Within LDA, rhombohedral graphite (C) [R-3m] (+1% biaxial strain in the (0001) plane) is found to have a calculated bandgap energy of 0.00 eV. Measurements on unstrained C (diamond, Fd-3m) find a band gap of 5.33 eV (indirect).

Within AM05, rock-salt CrN [Fm-3m, no. 225] (-3% [111] uniaxial strain) (remark: not the ground state) is found to have an average band velocity magnitude at EF of 2.371 10⁵ m/s, a spin polarisation near the Fermi level of 63.11 % and a largest on-site spin moment of 1.970 μB. In experiments on unstrained CrN (Fm-3m), the ordered moment is 2.4 μB (for Cr, in the orthorhombic phase below the Néel point, by neutron diffraction).

Within WC, PbTe [Fm-3m, no. 225] (at p = 4 GPa) is found to have a VRH shear modulus G of 33.34 GPa, a Young's modulus (Voigt–Reuss–Hill average) of 85.71 GPa, a C11 of 182.7 GPa, a C12 of 8.42 GPa and a C44 of 15.21 GPa. As measured, PbTe (Fm-3m) at ambient pressure has a Young's modulus of 58 GPa, a C12 of 7.64 GPa (single crystal, 303.2 K) and a C44 of 13.4 GPa (300 K). As measured, PbTe (cubic, Fm-3m) at ambient pressure has a shear modulus of 22 GPa (polycrystal, 293 K, isotropic average from single-crystal data). As measured, PbTe (Fm-3m) at ambient pressure has a C11 of 105.3 GPa (single crystal, 300 K).

Within PBEsol, MnFeP2 [Pmn21] (+2.25% shear strain between [001] and [100]) is found to have a magnetic moment of 0.22 μ_B/atom.

Within GLLB-SC, Cd3ZnTe2Se2 [Amm2, no. 38] (uniaxial ε_[001] = -3.6%, ε⊥ = 0) is found to have a hole effective mass (harmonic mean over directions) of 0.227 m0.

A sheet of ZrSn2S3Se3 (on the lattice of TiSn2S3Se3) was studied in LDA (remark: doubtful: the gap is so narrow that the bands may be inverted), where its hole effective mass (harmonic mean over directions) equals 0.194 m0.

In7GaTeSe7 [P3m1, no. 156] was studied in PET-MAD-S 1.6+D3(BJ) (machine-learned potential), where its VRH shear modulus G equals 15.67 GPa, its Young's modulus (Voigt–Reuss–Hill average) equals 39.76 GPa, its C11 equals 68.53 GPa, its C12 equals 22.94 GPa, its C13 equals 12.51 GPa and its C33 equals 38.69 GPa.

Within rVV10, GeBi2S2Te2 [R3m, no. 160] (at p = 1.5 GPa) is found to have a cell parameter a of 4.163 Å, a unit-cell parameter c of 39.12 Å, a mass density of 6.870 g/cm^3, an average distance from each atom to its closest neighbor of 2.877 Å, a d_min(Te–first shell) of 3.110 Å and a first-shell Te bond distance (max.) of 3.143 Å.

ordered Zr0.4Ti0.6N [R-3m, no. 166] (sheared by +3% between the [0001] and [1-100] axes) was studied in PET-MAD-S 1.6 (machine-learned potential), where its E_strained − E_unstrained equals 5.410 meV per atom and its shear component of the stress tensor equals 5.498 GPa.

ordered PdGe0.5Si0.5 [Pmn21, no. 31] was studied in PBEsol, where its electronic density of states near the Fermi level (within about 0.2 eV) equals 0.288 states/eV per atom.

Within MACE-MPA-0 (machine-learned potential), HfTi2ZrN4 [P3m1, no. 156] (at p = 4.5 GPa) is found to have a mean atomic volume of 10.5 Å³ per atom.

HoIr2Sn2 [I4/mmm, no. 139] was studied in PBEsol+U, where its electronic density of states near the Fermi level (within about 0.2 eV) equals 1.032 states/eV per atom, its spin polarisation near the Fermi level equals -65.35 % and its largest on-site spin moment equals 3.777 μB.

Within PBEsol, ordered GaAs0.25Sb0.75 [Cmmm, no. 65] (remark: doubtful: it relaxed to a cell whose proportions differ from the given one's by over 8%) is found to have a ΔEf of 0.10 eV per atom.

TiPt2CoSi4 [Pm] (+1.5% uniaxial strain along [010]) was studied in PBE, where its first-shell Co bond distance (max.) equals 2.438 Å and its average Poisson strain equals -0.507 %.

Within PBE, BaAg2TiSe4 [I222, no. 23] is found to have a mean atomic volume of 28.3 Å³ per atom.

Within PET-OMat-S (machine-learned potential), LiH2OCl [Cmcm, no. 63] ((100)-plane biaxial strain: -0.75%) (remark: without LO-TO splitting) is found to have a highest Γ-point phonon frequency of 3396 1/cm.

Within revPBE, GaSn3 [Fm-3m, no. 225] (remark: doubtful: it includes the strain energy of another functional's geometry) is found to have a ΔEf of 0.11 eV per atom.

Within PBEsol, Sr2ZrSnO6 [I4/m, no. 87] ((100)-plane biaxial strain: -2.4%) is found to have a calculated bandgap energy of 4.33 eV.

β-Bi2Pd was studied in PBE+D3(BJ), where its electronic density of states near the Fermi level (within about 0.2 eV) equals 0.395 states/eV per atom, its average band velocity magnitude at EF equals 9.041 10⁵ m/s, its VRH shear modulus G equals 22.53 GPa, its Young's modulus (Voigt–Reuss–Hill average) equals 61.11 GPa, its C11 equals 109.0 GPa and its C12 equals 64.60 GPa.

AuCuSn8 [C222, no. 21] was studied in SevenNet-l3i5 (machine-learned potential) (remark: without LO-TO splitting), where its highest Γ-point phonon frequency equals 132 1/cm.

A free-standing 2D crystal of WCrO6 (at the lattice parameters of WMoO6) was studied in PBEsol (remark: doubtful; without LO-TO splitting), where its highest Γ-point phonon frequency equals 1065 1/cm.

A free-standing 2D crystal of V2O5 (-1.2% uniaxial strain along the shortest lattice vector) was studied in PBE, where its ionization potential equals 8.83 eV.

TiPO4 [Cmcm] (-1% biaxial strain in the (010) plane) was studied in PBEsol, where its cell parameter a equals 5.427 Å, its lattice constant b equals 8.106 Å, its unit-cell parameter c equals 5.763 Å, its mass density equals 3.743 g/cm^3, its average distance from each atom to its closest neighbor equals 1.619 Å and its d_min(O–first shell) equals 1.531 Å. Experiment gives TiPO4 (Cmcm) a = 5.298, b = 7.911, c = 6.347 Å (X-ray diffraction, on the paper's own axes).

Within PBE, CaB6 [Pm-3m, no. 221] is found to have a mean atomic volume of 10.2 Å³ per atom. Measurements on CaB6 (Pm-3m) find a volume of 10.17 Å³/atom (diffraction).